Calculated properties

Within LAK, Cu1 Sn4 (space group #139) (in the CuIn4 lattice) is found to have a density of states N(E) averaged over approximately E_F ± 0.2 eV of 0.474 states/eV per atom. Se6 Sn2 W1 (space group #12) was studied in rev-vdW-DF2, where its density of states N(E) averaged over approximately E_F ± 0.2 eV equals 0.524 states/eV per atom. Within LDA (VWN), C1 N3 V4 (space group #65) is found to have a density of states N(E) averaged over approximately E_F ± 0.2 eV of 0.771 states/eV per atom. rutile CrO2 (space group P42/mnm) was studied in PBEsol, where its density of states N(E) averaged over approximately E_F ± 0.2 eV equals 0.258 states/eV per atom, its DOS spin polarization near E_F equals 99.99 % and its largest atomic spin magnetic moment equals 1.994 Bohr magnetons. Pt1 Si4 Ti3 (space group #6) ([001] axis strained uniaxially by -1.5%) was studied in RPBE, where its density of states N(E) averaged over approximately E_F ± 0.2 eV equals 0.627 states/eV per atom. zinc-blende gallium bismuthide was studied in PBE (remark: doubtful), where its density of states N(E) averaged over approximately E_F ± 0.2 eV equals 0.106 states/eV per atom. Within LDA, C1 Ge2 Pb1 (space group #160) (biaxially strained by -1.6% in the (11-20) plane) is found to have a density of states N(E) averaged over approximately E_F ± 0.2 eV of 0.048 states/eV per atom, a strain energy per atom of 6.283 meV/atom and an average in-plane normal stress (+ tensile, − compressive) of -3.352 GPa. Within PBE, Ba1 Mn1 Sb2 (space group #139) (remark: not the ground state) is found to have a density of states N(E) averaged over approximately E_F ± 0.2 eV of 0.815 states/eV per atom, a DOS spin polarization near E_F of -17.11 % and a largest atomic spin magnetic moment of 3.761 Bohr magnetons. Experiment gives it an ordered moment of 3.95 μB (for Mn, at 4 K, by neutron diffraction, on a single crystal).